Crystal	Space group	System	Method	Remark	Result	experiment
FePdPt2	P4/mmm, no. 123	uniaxial strain ∥ [110]: +1.5%	LDA	-	DOS within ~0.2 eV of EF 1.208 states/eV per atom; Fermi velocity averaged over the Fermi surface 2.579 10⁵ m/s; max. atomic spin moment ms 3.080 μB	-
BaInPdCd	R3m, no. 160	-	r2SCAN+SOC	-	DOS within ~0.2 eV of EF 0.618 states/eV per atom; Fermi velocity averaged over the Fermi surface 4.508 10⁵ m/s	-
NbRhPtAg	I-4m2, no. 119	-	PBEsol	-	DOS within ~0.2 eV of EF 0.422 states/eV per atom; Fermi velocity averaged over the Fermi surface 5.576 10⁵ m/s; Voigt–Reuss–Hill shear modulus 96.50 GPa; Hill Young's modulus EH 255.1 GPa; elastic constant C11 304.4 GPa; elastic constant C12 197.7 GPa	-
Nb	Im-3m, no. 229	uniaxial strain ∥ [001]: +1.5%	BLYP	-	DOS within ~0.2 eV of EF 1.698 states/eV per atom; Fermi velocity averaged over the Fermi surface 5.107 10⁵ m/s; polarization-averaged intraband plasma energy 8.824 eV; ab-plane unscreened plasma frequency 8.865 eV; intraband plasma frequency ωp (E ∥ c) 8.742 eV; mean ρ0 × λ over crystal directions 4.018 10⁻¹⁶ Ω m²	unstrained Nb (Im-3m): plasma energy = 7.91 eV (from infrared Drude fit, optical), plasma energy = 7.21 eV (from infrared Drude fit, optical), product of resistivity and mean free path = 3.7 10⁻¹⁶ Ω m² (the empirical constant of Goodman and Kuhn)
BaIrF6	R-3m, no. 166	under biaxial strain of +1.5% in the (11-20) plane	LDA	-	DOS within ~0.2 eV of EF 0.963 states/eV per atom; spin polarisation near the Fermi level -92.44 %; max. atomic spin moment ms 0.677 μB	-
TaV3CN	Cm, no. 8	-	HSEsol+SOC	doubtful: the cells may differ in a second way, such as a distortion that only some of them made, so their differences needn't come from the stated change	DOS within ~0.2 eV of EF 0.443 states/eV per atom	-
Mn2CoB2	Cmmm, no. 65	-	HSE06	-	DOS within ~0.2 eV of EF 0.200 states/eV per atom; spin polarisation near the Fermi level 38.91 %; max. atomic spin moment ms 3.464 μB	-
Ta3Tl	P4/mmm	at 3 GPa	LDA	-	DOS within ~0.2 eV of EF 0.540 states/eV per atom; Fermi velocity averaged over the Fermi surface 3.632 10⁵ m/s	-
SiSn	R-3m	-	LAK	-	DOS within ~0.2 eV of EF 0.153 states/eV per atom; Fermi velocity averaged over the Fermi surface 4.416 10⁵ m/s	-
Co2AuCu	P4/mmm, no. 123	-	r2SCAN	-	DOS within ~0.2 eV of EF 0.472 states/eV per atom; Fermi velocity averaged over the Fermi surface 4.678 10⁵ m/s; spin polarisation near the Fermi level -42.84 %; max. atomic spin moment ms 2.027 μB	-
NbIrAgAl	F-43m, no. 216	-	optB88-vdW	-	DOS within ~0.2 eV of EF 0.369 states/eV per atom; Fermi velocity averaged over the Fermi surface 1.714 10⁵ m/s; elastic constant C11 180.1 GPa; elastic constant C12 182.5 GPa; elastic constant C44 49.41 GPa	-
Ti3Zr	P-6m2	-	PBEsol	-	DOS within ~0.2 eV of EF 1.109 states/eV per atom; Fermi velocity averaged over the Fermi surface 2.217 10⁵ m/s; polarization-averaged intraband plasma energy 3.189 eV; ab-plane unscreened plasma frequency 3.516 eV; intraband plasma frequency ωp (E ∥ c) 2.406 eV; mean ρ0 × λ over crystal directions 15.26 10⁻¹⁶ Ω m²	-